PET-OMat-S (machine-learned potential) run on (100) orthorhombic PdPtSi2 surface in Pmn2_1, slab thickness = 3.6 Å finished: surface formation energy = 1.1 J m-2
PET-OMat-S (machine-learned potential) run on cubic Ni3FeO4 in Pm-3m (remark: not the ground state) finished: transverse wave speed c_T in a polycrystalline solid = 3.447 km/s, Debye temperature derived from elastic moduli = 538.4 K
DFT (PBE) run on (10-10) rhombohedral NiPd surface in R-3m, slab thickness = 5.4 Å finished: net magnetic moment μ = 0.6 Bohr magnetons per atom
DFT-LDA run on monoclinic SnGeSe2S2 in P2/m finished: volume = 22 Å³ per atom
DFT (PBE) run on NiCu2 in Immm (remark: doubtful: it includes the strain energy of another functional's geometry) finished: formation enthalpy = 0.0 eV atom⁻¹
PBE+D3(BJ) run on 6R-tantalum diselenide in R3m finished: a = 3.433 angstrom, unit cell dimension c = 36.92 angstrom, density ρ = 8.957 g/cc, mean nearest-neighbour distance = 2.593 angstrom, average interlayer spacing = 6.154 angstrom [experiment: a = 3.456 Å (6R); TaSe2 (2H, P63/mmc): density 8.66 g/cm³]
HSE06@PBE run on ordered GaSe0.5S0.5, isolated sheet (remark: doubtful) finished: E_vac − E_VBM = 6.4 eV
DFT (PBE) run on (11-20) hexagonal PbAlZr4 surface in P-6m2, slab thickness = 5.0 Å (remark: doubtful: it includes the strain energy of another functional's geometry) finished: surface formation energy = 1.4 J m-2
PBE0@PBE run on (110) cubic potassium fluorosilicate surface in Fm-3m, slab thickness = 5.7 Å finished: calculated lowest direct band-gap energy E_dir = 9.659 eV [experiment: bulk K2SiF6 (Fm-3m): optical gap 9.6 eV (powder, 7.3 K, exciton peak in synchrotron VUV luminescence excitation spectrum)]
BLYP run on (110) zircon-type lutetium orthovanadate surface, slab thickness = 10.0 Å (remark: doubtful: it includes the strain energy of another functional's geometry) finished: surface formation energy = 0.7 J m-2
HSE06+D3(BJ) run on SnC in P63mc, neutral Sn vacancy (site 4 of 4), 48-atom cell (remark: doubtful) finished: total magnetization of the cell = 4 μ_B
PBE+D3(BJ) run on tetragonal lead tetrafluoride (PbF4) in I4/mmm, isolated sheet, N = 2 layers finished: cleaving energy = 0.3 J m-2